First-principles data

SevenNet-0 (machine-learned potential) run on CsZnH3 (cesium zinc hydride) (space group Pm-3m) finished: average volume per atom = 13.8 Å³ per atom
r2SCAN+D3(BJ) run on FeTeCl7 (space group P1), at 2 GPa finished: cell parameter a = 6.192 Å, b-axis length = 7.996 Å, c-axis length = 9.434 Å, ρ = 3.173 g cm⁻³, average nearest-neighbor distance ⟨d_NN⟩ = 2.239 Å, minimum first-shell coordination distance d_min of Cl = 2.126 Å; vs measured: FeTeCl7 (P1): a = 6.539, b = 8.388, c = 9.966 Å (X-ray diffraction, on the paper's own axes)
PBEsol+DMFT run on Ni8CuAg (space group P4/m), on the lattice of Pt8CuAg finished: largest long-lived d-shell local moment in the paramagnetic state = 0.650 μB, max. d-shell μ_inst = 1.048 μB, quasiparticle mass enhancement = 4.974
HSE06+D3 run on 1T-platinum(IV) sulfide (space group P-3m1), +1.12% shear strain between [1-100] and [0001] finished: average nearest-neighbor distance ⟨d_NN⟩ = 2.370 Å, minimum first-shell coordination distance d_min of S = 2.370 Å, distance from sulfur to the furthest atom in its first coordination sphere = 2.372 Å
r2SCAN run on W2AlC (space group P63/mmc) finished: DOS within ~0.2 eV of E_F = 0.597 states/eV per atom, Voigt–Reuss–Hill shear modulus = 107.0 GPa, isotropic Young's modulus in the Voigt–Reuss–Hill (VRH) scheme = 277.2 GPa, single-crystal elastic constant C11 = 331.8 GPa, single-crystal elastic constant C12 = 108.9 GPa, single-crystal elastic constant C13 = 206.4 GPa
HSE06 run on AlAsSSe3 (space group P1) finished: calculated smallest valence-to-conduction band gap at the same k-point = 2.157 eV
PBEsol run on Pt-Pd-Ag-In compound PtPdAgIn (space group Pmmm) finished: average volume per atom = 16.2 Å³ per atom
PET-OMat-S (machine-learned potential) run on ordered EuMg0.5Zn0.5Al3 (space group C222), -1.5% biaxial strain in the (100) plane finished: average volume per atom = 21.2 Å³ per atom
r2SCAN run on CaPdSe2O6 (space group C2/c) finished: average volume per atom = 14.7 Å³ per atom
LDA run on Li3NpS4 (lithium neptunium sulfide) (space group Fmmm) (remark: doubtful: it includes the strain energy of another functional's geometry) finished: formation enthalpy = -1.30 eV per atom
PBEsol+DMFT run on Fe-Mn compound FeMn (space group Pm-3m) finished: largest long-lived d-shell local moment in the paramagnetic state = 2.629 μB, max. d-shell μ_inst = 3.083 μB
PBEsol+D3 run on ordered Mg0.5Zn0.5O (space group Cm), +1.6% biaxial strain in the (001) plane finished: reciprocal of the direction-averaged inverse hole effective mass = 0.871 m₀
PBEsol run on Mg-Nb-Ni compound MgNbNi2 (space group Fm-3m) finished: formation enthalpy = -0.13 eV per atom
GW (G0W0@PBEsol) run on Be2Cd3SSe4 (space group I-4m2), +3% biaxial strain in the (001) plane, other dimensions held finished: calculated bandgap energy = 1.74 eV
PBEsol run on WAlO4 (space group C2/m) finished: calculated bandgap energy = 0.00 eV
PBEsol run on BeNa2SiTeSe3 (space group P1) (remark: doubtful) finished: effective mass of electrons = 0.98 m₀